Rb4SnO4 [P-1], +2% uniaxial strain along [100] | DFT (PBE) | unit cell dimension a: 7.046 Å | unit-cell parameter b: 7.003 Å | c-axis length: 10.11 Å | density: 4.058 g/cm³ | mean NN distance: 2.367 Å | min. Rb–1NN distance: 2.797 Å; vs expt.: Rb4SnO4 (P-1): a = 6.773, b = 6.776, c = 10.122 Å (diffraction, on the paper's own axes)
ordered Hf0.25Zr0.75N [P-3m1], P-3m1-type order, 25% pairs of dissimilar atoms | rSCAN | D(E) averaged from about 0.4 eV below to about 0.4 eV above EF: 0.260 states/eV per atom
chalcopyrite BeSnP2 | DFT (PBEsol) | formation energy per atom: -0.2 eV/atom
MoSn2Se6 [C2/m] | rVV10 (remark: not the ground state) | unit cell dimension a: 20.89 Å | unit-cell parameter b: 3.745 Å | c-axis length: 5.846 Å | density: 5.863 g/cm³ | mean NN distance: 2.655 Å | β (conventional cell): 91.90 °
Hf2N2S [Immm] | HSE06@PBE | calculated Eg^dir: 3.297 eV
WMoN3F3 [Cm] | DFT (PBEsol) | volume per atom: 15 Å³/atom
Ca2WTeO8 [I-4], -3% biaxial strain in the (100) plane | DFT (PBEsol) (remark: doubtful) | directional harmonic mean hole mass ⟨1/mh*⟩⁻¹: 3.568 m_e
GeBiSbTe4 [R3m], (0001) biaxial strain, ε = +2% | DFT-LDA (remark: doubtful) | D(E) averaged from about 0.2 eV below to about 0.2 eV above EF: 0.261 states/eV per atom
InGaO3 [R3c] | WC (remark: doubtful: it includes the strain energy of another functional's geometry) | formation energy per atom: -1.8 eV/atom
TaIrO4 [P21/c] | r2SCAN meta-GGA | formation energy per atom: -1.9 eV/atom
WVSSe3, sheet, lattice fixed to that of WMoSSe3 | DFT (PBE) (remark: doubtful) | work function φ: 5.2 eV
Mo3O [P-31c], under 1.5 GPa pressure | DFT (PBEsol) | relative change in volume ΔV/V0: -0.548 %
hexagonal-diamond Ge | GFN1-xTB (tight binding) | volume per atom: 24 Å³/atom; vs expt.: Ge (Fd-3m): volume 22.64 Å³/atom (298 K, diffraction)
Ta3VSe10 [Pm], under 5 GPa pressure | r2SCAN meta-GGA | D(E) averaged from about 0.4 eV below to about 0.4 eV above EF: 0.404 states/eV per atom
ordered Ga0.75Al0.25As [Pmm2] | HSE06@PBE | calculated band gap: 1.6 eV; vs expt.: Ga0.75Al0.25As (alloy, F-43m): band gap 1.81 eV (film, 300 K, direct, reflectivity)
MnCoSn2O6 [R3], (0001) biaxial strain, ε = -3.6% | MACE-MPA-0 (machine-learned potential) | strain energy per atom: 28.35 meV/atom | mean in-plane stress σ∥ (positive = tensile): -10.40 GPa